YFeNi4Se8 (F-43m) / DFT-PBEsol / magnetic moment 0.00 μB per atom
alpha-PbO2-type tin(IV) oxide, [100] axis strained uniaxially by -0.75% / DFT-PBEsol (remark: without LO-TO splitting) / maximum zone-center phonon frequency (no LO-TO splitting) 715 cm^-1 [measured: unstrained SnO2 (P42/mnm): highest zone-centre phonon 781 cm⁻¹ (Raman)]
ordered AlSe0.75S0.25 (P3m1), (0001)-plane biaxial strain: +3% / HSE06@PBE / theoretical energy gap 1.75 eV
NaAg3Fe4F12 (Pm) / PBE+U / magnetic moment 0.00 μB per atom
fcc columbium / rSCAN / atomic volume 18.6 Å³ per atom [measured: Nb (Im-3m): volume 18.07 Å³/atom (diffraction)]
ScInAlN3 (P21) / PET-MAD-S 1.6+D3(BJ) (machine-learned potential) / relative energy E_rel (reference: Cc ordering) 0.951 meV per atom
GeSSe (C2), C2 configuration / DFT-PBE (remark: doubtful: it includes the strain energy of another functional's geometry) / E_form -0.26 eV atom⁻¹
ordered Cd1.5Mg0.5SnO3 (P4mm) / rVV10 / E_form -1.23 eV atom⁻¹